1. orthorhombic CsMnNiF$_{6}$ (space group Imma, No. 74): PBE+U formation energy -2.76 eV per atom
2. WCoGe2Si2 (space group P4/mmm): DFT (r2SCAN) (remark: doubtful: it includes the strain energy of another functional's geometry) formation energy 0.07 eV per atom
3. SbInSe2Te (space group R3m): optB88-vdW formation energy -0.30 eV per atom
4. half-Heusler HfNiSi, under 16 GPa: DFT (r2SCAN) theoretical band gap 0.91 eV
5. trigonal SnGeSSe$_{3}$ (space group P3m1, No. 156), +2% uniaxial deformation along [1-100], cell otherwise fixed: PET-MAD-S 1.6+D3(BJ) (machine-learned potential) energy relative to the unstrained cell 3.171 meV/atom, uniaxial stress, positive in tension 2.031 GPa
6. orthorhombic CGeSi$_{4}$ (space group Imm2, No. 44), under uniaxial strain of +3% in the [100] direction: DFT (PBEsol) lattice constant a 3.694 Å, lattice constant b 3.566 Å, lattice constant c 15.37 Å, density 3.231 g/cm³, mean distance to the nearest neighbour 2.176 Å, shortest distance from Ge to its first shell of neighbours 2.331 Å
7. Ga4TeSeS2, sheet, +1% biaxial strain in its plane: DFT (r2SCAN) (remark: doubtful) electron affinity 4.14 eV
8. monoclinic Mg$_{3}$Cd$_{3}$S$_{4}$Se$_{2}$ (space group Cm, No. 8), strained +2.25% in shear between [010] and [001]: DFT (PBEsol) hole mass (harmonic mean over directions) 0.478 m_e, energy relative to the unstrained cell 1.193 meV/atom, shear stress 0.867 GPa
9. SnSTe (space group P3m1), at 6 GPa: vdW-DF-cx volume 23.5 Å³ per atom
10. rhombohedral ordered Sc$_{0.5}$In$_{0.5}$N (space group R3m, No. 160): DFT (PBEsol) (remark: doubtful) mean electronic relative permittivity 7.255, long-wavelength refractive index (mean over directions) 2.693
11. hexagonal ZnO (zinc oxide) (space group P6$_{3}$/mmc, No. 194): DFT (LDA) theoretical smallest direct gap 0.960 eV [measured: ZnO (wurtzite, P63mc): band gap 3.2 eV]
12. tetragonal Cu$_{2}$InGaTe$_{4}$ (space group I-4, No. 82): mBJ theoretical smallest direct gap 0.978 eV [measured: Cu2InGaTe4 (alloy, I-42d): band gap 1.27 eV (film, optical absorption)]
13. rhombohedral Zr$_{5}$C$_{2}$N$_{3}$ (space group R-3m, No. 166): PET-MAD-S 1.6 (machine-learned potential) volume 12.5 Å³ per atom
14. tetragonal TiO$_{2}$ (titanium dioxide) (space group P4$_{2}$/nmc, No. 137), same cell size and shape as ZrO$_{2}$: DFT (PBEsol) mean distance to the nearest neighbour 1.951 Å, mean distance from the Ti site to its 4 nearest neighbours 1.951 Å
15. rhombohedral ScInO$_{3}$ (space group R32, No. 155), +2% biaxial strain parallel to (0001), zero out-of-plane strain: revPBE (remark: doubtful) hole mass (harmonic mean over directions) 1.528 m_e
16. monoclinic TaW$_{3}$Si$_{8}$ (space group C2/m, No. 12): PET-MAD-S 1.6 (machine-learned potential) (remark: without LO-TO splitting) highest zone-center phonon frequency 434 cm⁻¹